According to M06-SX, RbZrBr3 in P63/mmc (on the lattice of RbTiBr3) has a calculated band gap of 0.00 eV.
According to HSE, Y3NbO7 in Pnma has a mass density of 5.402 g/cm³, an average nearest-neighbor distance of 2.082 Å, a unit cell dimension a of 7.376 Å, a unit-cell parameter b of 10.50 Å, a length of lattice vector c of 7.491 Å and an average first-shell bond length around the Y site of 2.340 Å.
According to r²SCAN, tetragonal CsRbVF2Br4 in #119 has a volume of 31.6 A^3/atom.
At the GGA-PBEsol level, orthorhombic Zn2OCl2 in #70 (ε = +1.5% along [001], all other strain components zero) (remark: doubtful) shows a hole conductivity effective mass (directional harmonic mean) of 1.262 m_0.
At the GGA-PBEsol level, tetragonal ordered EuS0.5Te0.5 in #123 (uniaxially strained by +3% along [100]) shows a volume of 28.6 A^3/atom.
At the rVV10 level, monoclinic XeC2O4F2 in #12 (3 GPa) shows a maximum distance from O to its first-shell neighbors of 1.171 Å and a relative volume variation of -14.18 %.
According to r2SCAN+D3(BJ), SnPt2S3Se3 in P3m1 has a calculated lowest direct bandgap of 1.107 eV.
According to PBEsol+DMFT, rhombohedral ordered Mn3Si1.5Ge0.5 in #160 (12 GPa) has a highest long-lived on-site d-electron moment in the paramagnetic (PM) phase of 0.808 μB, a largest instantaneous d-electron local moment of 2.055 μB and a mass enhancement m*/m of 2.045.
According to PET-MAD-S 1.6 (machine-learned potential), rhombohedral silicon carbide (SiC) in #166 has a volume of 10.8 A^3/atom. As measured, SiC (R3m) has a volume of 10.33 Å³/atom (diffraction).
According to HSE, InTlF6 in R-3 has an electron band mass of 0.50 m_0.
According to PET-MAD-S 1.6 (machine-learned potential), rhombohedral GaAl4N2P3 in #160 ((10-10) biaxial strain, ε = +0.8%) has a strain energy of 1.428 meV/atom and a mean in-plane stress σ∥ (positive = tensile) of 1.760 GPa.
According to r2SCAN+D3(BJ), monoclinic ordered HfS1.5Se0.5 in #8 has an electron band mass of 0.83 m_0.
According to PET-OMAD-S (machine-learned potential), Ca2Pd6Ga in C2/m (+2% uniaxial strain along [100]) has a volume of 17.7 A^3/atom.
According to TPSS, hexagonal Sc3NiCu2Al3 in #189 (remark: doubtful: it includes the strain energy of another functional's geometry) has a formation energy of -0.51 eV atom⁻¹.
According to GGA-PBEsol, tetragonal LaPt3Ge in #99 has a formation energy of -0.93 eV atom⁻¹.
According to r2SCANh, trigonal MgAl2GeO6 in #164 ((0001) biaxial strain, ε = -0.8%) has a calculated band gap of 1.71 eV.